First-principles data

tetragonal NiCo2Fe (I-4m2), -1.6% biaxial strain parallel to (001) by DFT (PBEsol) => calculated band gap 0.00 eV
trigonal Re3TaS5Te3 (P3m1) by DFT-LDA (remark: doubtful: it includes the strain energy of another functional's geometry) => formation energy -0.42 eV per atom
rhombohedral CuAlS2 (R-3m) by MACE-MPA-0+D3(BJ) (machine-learned potential) => volume 18.0 Å³ per atom; vs expt.: CuAlS2 (I-42d): volume = 18.57 Å³/atom (diffraction)
tetragonal Al2NiIr2CoHf2 (P-4m2) by PET-OMat-S (machine-learned potential) => shear modulus (Hill average) 51.15 GPa, Young's modulus (Hill average) 140.6 GPa, elastic constant C11 273.8 GPa, elastic constant C12 116.7 GPa, elastic constant C13 168.6 GPa, elastic constant C33 221.6 GPa
trigonal PtCdF6 (P-31c) by MACE-MPA-0 (machine-learned potential) => shear modulus (Hill average) 14.73 GPa, Young's modulus (Hill average) 38.51 GPa, elastic constant C11 42.66 GPa, elastic constant C12 21.02 GPa, elastic constant C13 29.59 GPa, elastic constant C33 66.96 GPa
rhombohedral Zn3Ba2 (R-3m) by r2SCAN meta-GGA => volume 33.4 Å³ per atom
trigonal MoNbPtS6 (P3m1) by r2SCAN+rVV10 => formation energy -0.81 eV per atom
InAl2Sb3 (Imm2) by DFT-LDA (remark: without LO-TO splitting) => highest zone-center phonon 316 cm⁻¹
orthorhombic Ni3Pt2Mn (Pmmm) by r2SCAN meta-GGA => calculated band gap 0.00 eV
rhombohedral Zr2ScLiO6 (R3) by N12-SX => electron effective mass 1.85 electron masses
monoclinic ZnHgCd2Te4 (Cm) by B1WC => calculated band gap 1.05 eV
WPtNi2Al4 (R3m), +1.5% uniaxial strain along [11-20] by r2SCAN+rVV10 => density of states within about 0.2 eV of the Fermi level 0.521 states/eV per atom, energy relative to the unstrained cell 1.541 meV/atom, uniaxial stress, positive in tension 2.514 GPa
tetragonal GaInLi2Te4 (I-42m) by PET-OMat-S (machine-learned potential) => elastic constant C44 13.24 GPa, Poisson's ratio (Hill average) 0.300, longitudinal speed of sound in a polycrystal 3.028 km/s, transverse speed of sound in a polycrystal 1.619 km/s, elastic Debye temperature 169.3 K
orthorhombic Al2Rh3Pt3 (Pmmm) by DFT (PBEsol) => lowest optical phonon at the zone centre (negative if imaginary) 73.04 cm⁻¹
cubic AlPtWRu (F-43m) by RPA@PBEsol (remark: doubtful: it includes the strain energy of another functional's geometry) => formation energy 0.02 eV per atom
tetragonal NbRb3O4 (I-42m), +4.5% biaxial (100) strain at constant perpendicular cell length by SevenNet-l3i5+D3(BJ) (machine-learned potential) => energy relative to the unstrained cell 19.36 meV/atom, mean in-plane stress, positive in tension 2.564 GPa